ScAlO3 (C2/m, monoclinic) / DFT-PBEsol / calculated electronic band gap 3.98 eV
B20 NiSi, Pt dopant on a Ni site, 1/16 substitution / DFT-PBEsol / substitutional energy 0.42 eV
AlFe2Si(110) slab (Fm-3m, cubic), 5.9-Å-thick slab / DFT-PBEsol (remark: doubtful) / mean NN distance 2.383 Å / slab thickness between the outermost nuclei 4.423 Å / shortest interatomic contact 2.355 Å
AlBCO (P3m1, trigonal) / rev-vdW-DF2 / ΔHf -1.22 eV/atom
RuPdSi4(11-20) slab (R-3m, rhombohedral), 4.0-Å-thick slab / DFT-PBE / density of electronic states g(E) within roughly 0.2 eV on either side of the Fermi level 0.291 states/eV per atom
Y6Sc6In3Si2N13 (P1, triclinic), widely separated impurity pair / DFT-PBEsol (remark: doubtful) / net μ_spin per cell 0.319 μB / maximum local spin moment 0.075 μB
Ag3Al4 (I4/mmm, tetragonal), neutral native Ag interstitial, silver-rich, 35 atoms/cell / DFT-PBEsol (remark: doubtful) / formation energy 2.28 eV
Ti3Fe5 (Im-3m, cubic) / DFT-PBEsol / compression modulus 210 GPa
ordered Si0.25Ge0.75O2 (C2, monoclinic) / HSE06@PBE / calculated largest spacing between adjacent energy levels near the Fermi level 5.764 eV / calculated HOMO-LUMO energy gap ΔEHL 5.764 eV
Zr4PtZn(100) slab (C2/m, monoclinic), 5.4-Å-thick slab / MACE-MPA-0 (machine-learned potential) (remark: doubtful: the cell's symmetry or starting geometry may have kept it from a lower structure) / surface energy γ 1.90 J/m²
Mn4Cu (R-3m, rhombohedral) / DFT (r2SCAN) (remark: doubtful: it includes the strain energy of another functional's geometry) / ΔHf 0.51 eV/atom
Al3VO6 (R-3, rhombohedral) / AM05 (remark: doubtful: it includes the strain energy of another functional's geometry) / ΔHf -2.78 eV/atom
ThCd3, (0001) slab, around 10 angstroms thick, outermost cadmium swapped out for silver / DFT-PBEsol / calculated electronic band gap 0.00 eV
AlN (F-43m, cubic), neutral N monovacancy, 54-atom host supercell / revPBE / net μ_spin per cell 0.999 μB / maximum local spin moment 0.111 μB
SrCO3 (Pnma, orthorhombic) / PBEsol+D3(BJ) (remark: doubtful: it relaxed to a cell whose proportions differ from the given one's by over 8%) / volume per atom 13.6 A^3/atom [experimental value: volume = 12.76 Å³/atom (diffraction)]
Au2Ag (P-3m1, trigonal) / PET-MAD-S 1.6 (machine-learned potential) / volume per atom 17.7 A^3/atom
MoN (P6_3/mmc, hexagonal), W dopant on a Mo site (site 1 of 2), 1/16 substitution / DFT (LDA) / length of lattice vector a 2.817 Å / length of lattice vector c 11.25 Å / doped-site bond distance d_avg, averaged over the 6 nearest neighbours 2.107 Å / change in average atomic volume 0.144 %
W2SSe2Te (Cm), sheet, 1 layer / rev-vdW-DF2 / average electron effective mass 0.49 m_e
Al2O3 (R-3), neutral H interstitial, 40-atom cell, O-rich / DFT (LDA) / formation energy 4.19 eV
gamma-MoC(11-20) slab (P-6m2, hexagonal), 8.7-Å-thick slab / DFT-PBEsol / density of electronic states g(E) within roughly 0.2 eV on either side of the Fermi level 0.451 states/eV per atom
ordered Cd0.8Zn0.2Te (Cm, monoclinic), Sb dopant on a Te site (site 5 of 5), 1/15 substitution / DFT-PBE (remark: doubtful: it includes the strain energy of another functional's geometry) / substitutional energy 1.57 eV
Na4MgTe2Cl2 (I4/mmm, tetragonal) / DFT (r2SCAN) / ε∞ (isotropic average) 4.028
AlVC2(10-10) slab (P6_3mc, hexagonal), 14.2-Å-thick slab / hybrid DFT (HSE06) (remark: doubtful: the step to a band edge, which was taken from another method's bands, may not hold here) / calculated electronic band gap 0.40 eV
ScTlS2 (P63/mmc), (11-20) surface, 9.3 Å film / DFT-PBEsol / VBM depth below vacuum 4.34 eV
NbMoWS6 (P1, triclinic), 2D form, 2-layer / PBE+D3(BJ) / energy of cleavage 0.65 J/m²
In3GaP4 (P-43m) / WC / average electron effective mass 0.06 m_e
Fe3Pt3SbAs2 (P-62m, hexagonal) / DFT-PBEsol / net magnetization 0.92 μB per atom
TaMoS2Se2 (P-6m2, hexagonal), neutral Mo monovacancy, 24-atom simulation cell, with respect to the elemental phases / PET-OMAD-S (machine-learned potential) (remark: doubtful: it includes the strain energy of another functional's geometry) / formation energy 5.27 eV
rock-salt CdO(001) slab, 9.4-Å-thick slab / AM05 (remark: doubtful) / density of electronic states g(E) within roughly 0.2 eV on either side of the Fermi level 0.057 states/eV per atom
SrZrNb2O8 (C2), neutral Zr-on-Nb antisite (site 1 of 2), 24-atom cell / DFT-PBE / net μ_spin per cell 0.994 μB / maximum local spin moment 0.136 μB
ZrTi3O8 (P2/m), F substituting for O (site 1 of 4), 1 in 16 / DFT-PBE / length of lattice vector a 4.731 Å / b 3.062 Å / length of lattice vector c 9.478 Å / doped-site bond distance d_avg, averaged over the 3 nearest neighbours 2.203 Å / change in average atomic volume 1.557 %
Ni6CuIn5 (Pmm2, orthorhombic) / PET-OMat-S (machine-learned potential) / volume per atom 16.8 A^3/atom